pyrite-type manganese disulfide / revPBE (remark: in its own antiferromagnetic order) / magnetic moment: 0.00 μB per atom
Bi4Si3O12 (bismuth orthosilicate) (#220) / r2SCAN+D4 / cell volume per atom: 14.2 A^3/atom [measured: volume 14.38 Å³/atom (diffraction)]
α-diplatinum silicide / revPBE+D3 / cell length a: 3.921 Å / c: 5.873 Å [measured: a = 3.933, c = 5.91 Å (α, ZrH2 type, at 34 at.% Si)]
RuIn3 (P42/mnm) / optB86b-vdW / ΔH_f: -0.12 eV per atom